We ran SCAN on a free-standing 2D crystal of rhombohedral WS2 (number of layers: 2) (remark: doubtful) and found that its ionization energy is 5.4 eV. Measurements on WS2 (R3m) find an ionisation energy of 5.74 eV (film, 1 layer).
We ran GFN1-xTB (tight binding) on ZB GaAs and found that its shear modulus (Hill average) is 26.63 GPa, its Young's modulus (Hill average) is 69.06 GPa, its elastic constant C11 is 82.69 GPa, its elastic constant C12 is 43.63 GPa, its elastic constant C44 is 32.77 GPa and its Poisson's ratio (Hill average) is 0.297. Measurements on it find a shear modulus of 46.6 GPa, a Young's modulus of 120 GPa (zincblende), a C11 of 118.8 GPa (single crystal, 300 K), a C12 of 53.2 GPa, a C44 of 59.44 GPa (single crystal, 300 K) and a Poisson's ratio of 0.24.
When triclinic Al2GaInSc8N12 (P-1) is calculated with DFT-PBE (remark: doubtful), the static dielectric constant is 49.
When the (11-20) surface of In2GaAs3 (P3m1) (8.6 Å film) is calculated with DFT-PBE, the electron affinity is 4.1 eV.
When La2O3 (P-3m1) (under -1% of biaxial strain in the (0001) plane) is calculated with DFT-HSE06, the calculated widest gap near the Fermi level is 5.415 eV and the calculated gap between filled and empty levels is 5.415 eV. Experimentally, unstrained La2O3 (P-3m1) has a band gap of 6.0 eV.
We ran DFT-PBEsol on orthorhombic SnRbCsClI5 (Imm2) and found that its mean distance from Rb to its 12 nearest neighbours is 4.030 Å.
When the trigonal ordered Cd0.5Zn0.5Te(11-20) surface (P3m1) (film 6.8 angstroms in thickness) is calculated with DFT-PBE, the surface energy is 0.2 J/m².
We ran DFT-PBE on O-site F (site 2 of 3) in tetragonal ordered Mg0.75Cd0.25O (P4/mmm) (-1% biaxial strain in the (001) plane, 1/16 doping) and found that its substitution energy is 0.6 eV.
We ran DFT-PBEsol on the (0001) surface of hcp Ni (P63/mmc) (22.1 Å film) and found that its work function is 5.2 eV. In experiments on Ni (Fm-3m), the work function is 5.35 eV.
When the orthorhombic In4AuPdSb4(010) surface (C222) (film 5.9 angstroms in thickness) is calculated with DFT (LDA) (remark: doubtful: it includes the strain energy of another functional's geometry), the surface energy is 0.6 J/m².
When the cubic LaOF(110) surface (F-43m) (film 6.1 angstroms in thickness) is calculated with DFT (LDA), the electron affinity is 1.2 eV.
We ran DFT-PBEsol on monoclinic Ta2W2SeSTe6 (Pm) and found that its density of states within about 0.4 eV of the Fermi level is 0.425 states/eV per atom and its energy of mixing from WTaSeTe3 and WTaSTe3 in the Pm structure is 2.896 meV/atom.
We ran DFT-r2SCAN on NiGa2S4 (P-3m1) (remark: not the ground state) and found that its largest spin moment on one atom is 1.385 μB.
When cubic Hg15GaSr16 (Fm-3m) is calculated with PW91, the density of states within about 0.4 eV of the Fermi level is 0.672 states/eV per atom.
When the tetragonal ordered NaBr0.5Cl0.5(110) surface (P4/mmm) (film 14.4 angstroms in thickness) is calculated with DFT-PBEsol, the ionization energy is 6.5 eV.
When the (001) surface of Mo (Im-3m) (9.4 Å film) is calculated with DFT-PBE, the density of states within about 0.2 eV of the Fermi level is 0.952 states/eV per atom.
We ran DFT (LDA) on orthorhombic Sb2Se3 (Pnma) and found that its electron effective mass is 0.16 electron masses. When it is measured, the electron mass is 2.2 m_e.
When RbKRe4As4 (C2/m) is calculated with DFT (LDA), the shortest distance between two atoms is 2.470 Å.
When the (001) surface of AgAl3 (C2/m) (14.9 Å film) is calculated with DFT-PBE (remark: doubtful), the density of states within about 0.2 eV of the Fermi level is 0.367 states/eV per atom.
When the hexagonal BiNa3(0001) surface (P63/mmc) (film 19.3 angstroms in thickness) is calculated with MS2 (remark: doubtful: it includes the strain energy of another functional's geometry), the surface energy is 0.3 J/m².
When the orthorhombic Pb2SnS3(100) surface (Immm) (film 8.3 angstroms in thickness) is calculated with PW91, the ionization energy is 4.6 eV.
When a neutral Au vacancy (next to 3 Ag, 6 Au and 2 In) in Au3AgIn (P3m1) (30-atom cell, from the pure elements) is calculated with vdW-DF2 (remark: doubtful: it includes the strain energy of another functional's geometry), the formation energy is -2.0 eV.
When N substituting for P (next to 3 Al and 1 In) in In5Al3P2Sb6 (Pm) (1 in 4) is calculated with DFT-PBEsol, the calculated gap between filled and empty levels is 0.000 eV.
We ran DFT-PBE on a neutral O vacancy (site 5 of 6) in La3YO6 (P3m1) (30-atom cell) and found that its mean outward shift of the defect site's first shell of neighbours is 0.102 Å and its largest shift of a host atom is 0.114 Å.